First-principles data

CuInMo₂O₈ (copper indium molybdenum oxide) (C2/c) by r²SCAN -> average volume per atom 11 Å³ per atom; vs lab value: volume 11.46 Å³/atom (diffraction)
SeS7 (C2/c) by r²SCAN+rVV10 -> average volume per atom 26 Å³ per atom
Yb-Sn compound YbSn (P4/mmm) by r²SCAN+rVV10 -> average volume per atom 26 Å³ per atom; vs lab value: volume 27.06 Å³/atom (diffraction)
CaLaNiFeO₆ (Pc), (010) slab by r²SCAN -> surface energy per unit area 1.2 J/m2
La5AsS4 (Immm) by r²SCAN -> elastic shear modulus 43 GPa, E 110 GPa
HgBeTe₂ (mercury beryllium telluride) (I-42d) by AFQMC on cohesion (against r²SCAN+rVV10) -> AFQMC correction to the cohesive energy -0.17 eV/atom
Nb-Ni compound NbNi (Cmcm) by r²SCAN -> elastic shear modulus 55 GPa, E 151 GPa; vs lab value: NbNi (amorphous): Young's modulus 132 GPa (298 K)
SrSi7N10 (Pc), (100) surface by r²SCAN+rVV10 -> surface energy per unit area 1.8 J/m2
MgRhGe₂ (magnesium rhodium germanide) (Cmcm) by r²SCAN -> elastic shear modulus 50 GPa, E 130 GPa
Zr₉O₂N₄ (P-3c1) by r²SCAN -> average volume per atom 14 Å³ per atom
Rb₂Pb₂O₃ (rubidium lead oxide) (I2₁3) by r²SCAN+rVV10 -> formation energy from the elements -1.4 eV/atom
CaAlSiH (P3m1) by HSE06 -> calculated minimum vertical gap between the valence and conduction bands 1.69 eV
MnFeGe (manganese iron germanide) (P-3m1) by r²SCAN -> maximum local magnetic moment 3.74 μB, J_s 0.50 T, absolute value of the spin polarization at E_F 23 %, energy change from FM to the most stable non-FM ordering -26 meV per magnetic atom
Co₃ZnB₂ (cobalt zinc boride) (C2/m) by r²SCAN -> elastic shear modulus 107.4 GPa, E 276 GPa
NaGdTi₂O₆ (sodium gadolinium titanium oxide) (Pmn2₁) by r²SCAN+U -> elastic shear modulus 91 GPa, E 232 GPa
Ag₂CdGeSeS₃ (Cm) by HSE06 -> calculated minimum vertical gap between the valence and conduction bands 1.42 eV, theoretical density 4.97 g/cm³, decomposition energy ΔE_d (compound minus competing phases) 14 meV atom⁻¹
In2Nb3S6 (P-62m) by r²SCAN (remark: the magnetic order is undecided) -> maximum local magnetic moment 0.05 μB, J_s 0.03 T, absolute value of the spin polarization at E_F 18 %
CaCo₂O₄ (calcium cobalt oxide) (I4₁/a) by r²SCAN+U -> K_0 129 GPa
BaMg₂RhH₈ (barium magnesium rhodium hydride) (P4₂/mmc) by r²SCAN -> average volume per atom 11 Å³ per atom
ZnGaON (Pmc2₁) by HSE06 -> calculated minimum vertical gap between the valence and conduction bands 1.82 eV, calculated energy gap including spin-orbit interaction 1.79 eV
NaAlSiO₄ (P2₁/m) by r²SCAN -> calculated E_g 5.9 eV
CdPuO₄ (cadmium plutonium oxide) (Cmmm), (010) slab by r²SCAN -> valence band maximum below the vacuum level 6.3 eV
Sr₅Nb₄O₁₅ (strontium niobium oxide) (P-3c1) by r²SCAN -> K_0 132 GPa
Ti-Mo-Rh compound Ti₃MoRh (Cmcm) by r²SCAN -> elastic shear modulus 75 GPa, E 190 GPa
Li₂B₂Se₅ (Cmcm) by HSE06+D3 -> calculated minimum vertical gap between the valence and conduction bands 2.83 eV, theoretical density 3.73 g/cm³, decomposition energy ΔE_d (compound minus competing phases) 90 meV atom⁻¹
GdZnGe (gadolinium zinc germanide) (P6₃/mmc) by r²SCAN -> K_0 83 GPa
Ti-Mn-Fe compound TiMnFe₄ (P-3m1) by r²SCAN -> average volume per atom 13 Å³ per atom
BaSrYNbO₆ (F-43m), (100) slab by r²SCAN -> surface energy per unit area 1.1 J/m2
AlGeP (P3m1) by r²SCAN -> magnetic moment per atom 0.0 μ_B/atom
Ti₃TaIn₂C₂ (titanium tantalum indium carbide) (P3m1) by r²SCAN -> theoretical density 7.96 g/cm³, decomposition energy ΔE_d (compound minus competing phases) 2 meV atom⁻¹, cohesive energy per atom 5.99 eV/atom, total density of states (TDOS) at E_F 0.34 per eV per atom
Hg2BeTe3 (Cmc21) by r²SCAN -> theoretical density 7.22 g/cm³, decomposition energy ΔE_d (compound minus competing phases) 18 meV atom⁻¹, cohesive energy per atom 2.19 eV/atom
GaGe₂Sb (I-42d), (001) slab by r²SCAN+rVV10 -> surface energy per unit area 0.8 J/m2